Calculated properties

tetradymite-type Sb$_{2}$Te$_{2}$Se / r2SCAN+rVV10 / κ$_{lat}$ along the a axis at 300 K from the phonon Boltzmann equation in r2SCAN 2.54 W/m·K / lattice thermal conductivity along the b axis at 300 K (BTE, r2SCAN) 2.54 W/m·K / c-axis κ$_{lat}$ at 300 K from first-principles Boltzmann transport (r²SCAN) 0.68 W/m·K / MFP below which phonons contribute 50% of κ$_{lat}$ at 300 K (r²SCAN, BTE) 21.2 nm / κ$_{L}$ (avg., isotopically pure, 300 K, r2SCAN-BTE) 1.93 W/m·K / four-phonon scattering rate of heat-carrying phonons normalized to their total rate at 300 K (Boltzmann equation, r2SCAN functional) 9.5 %
monoclinic YMg$_{9}$Ag$_{3}$ (C2/m, #12) / r2SCAN meta-GGA / lowest principal value of ρ$_{e}$-ph at 300 K from the r2SCAN functional 14.82 uOhm cm
orthorhombic Ba$_{4}$Tm$_{6}$O$_{13}$ (Iba2, #45) / DD-r2SCANH (remark: 4f levels left out) / calculated bandgap 5.13 eV
monoclinic CuAlTeSe (Cc, #9) / r2SCAN+rVV10 / calculated direct gap E$_{g}$^dir 1.54 eV
monoclinic Ba$_{2}$Bi$_{2}$O$_{5}$ (P2$_{1}$/c, #14) / r2SCAN meta-GGA / bulk modulus K 48 GPa
tetragonal PrHg$_{6}$ (P4/mmm, #123), (1 1 2)-oriented surface / r2SCAN meta-GGA / work function φ 3.81 eV
monoclinic CsLiF$_{2}$ (C2/c, #15) / r2SCAN+rVV10 / calculated density 4.29 g/cm3 / energy relative to competing phases -4 meV per atom / atomisation energy per atom 4.11 eV/atom
tetragonal Ag$_{2}$CuAsS$_{4}$ (I-4, #82), (1 0 1)-oriented surface / r2SCAN meta-GGA / E$_{surf}$ 0.30 J/m2
orthorhombic Mg$_{2}$CdO$_{3}$ (Immm, #71) / r2SCAN0 / calculated direct gap E$_{g}$^dir 5.54 eV / calculated density 5.52 g/cm3 / energy relative to competing phases 88 meV per atom
L12 YIn$_{3}$ / r2SCAN meta-GGA / r2SCAN resistivity of a square wire of width 8 nm at 300 K, including any spin-orbit correction 28.4 uOhm cm / Drude relaxation time at 300 K (r2SCAN, with any spin-orbit correction) 8.5 fs / ρ$_{ph}$(77 K) from Ziman's formula (r2SCAN, with any SOC correction) 2.66 uOhm cm / plasma frequency ω$_{p}$ (r²SCAN, with any spin-orbit correction) 6.56 eV / phonon-limited TCR at 300 K (r2SCAN, including any SOC correction) 0.347 % per K / ratio of worst-direction to best-direction resistivity in r2SCAN, after any SOC correction 1.00
monoclinic SrLaNiRuO$_{6}$ (Pc, #7) / HSE06, on the structure from r2SCAN+U / ε$_{∞}$ (HSE06) 5.62
trigonal Th$_{2}$N$_{2}$Se (P-3m1, #164) / r2SCAN meta-GGA / magnetic moment per atom 0.00 μ_B/atom
SrPdTl2 (Cmcm) / r2SCAN meta-GGA / volume per atom 25.9 Å³/atom; vs experiment: volume = 25.20 Å³/atom (273 K, diffraction)
monoclinic Re$_{2}$SbO$_{6}$ (C2/c, #15) / r2SCAN meta-GGA / formation energy -1.62 eV/atom
Sr-åkermanite (Sr$_{2}$MgSi$_{2}$O$_{7}$) (P-42$_{1}$m, #113) / r2SCAN+rVV10 / calculated density 3.72 g/cm3 / energy relative to competing phases -8 meV per atom / atomisation energy per atom 6.21 eV/atom
Ru2SeS3 (R-3), temperature: 300 / r2SCAN+rVV10 / c-axis κ$_{lat}$ at 300 K from first-principles Boltzmann transport (r²SCAN) 17.00 W/m·K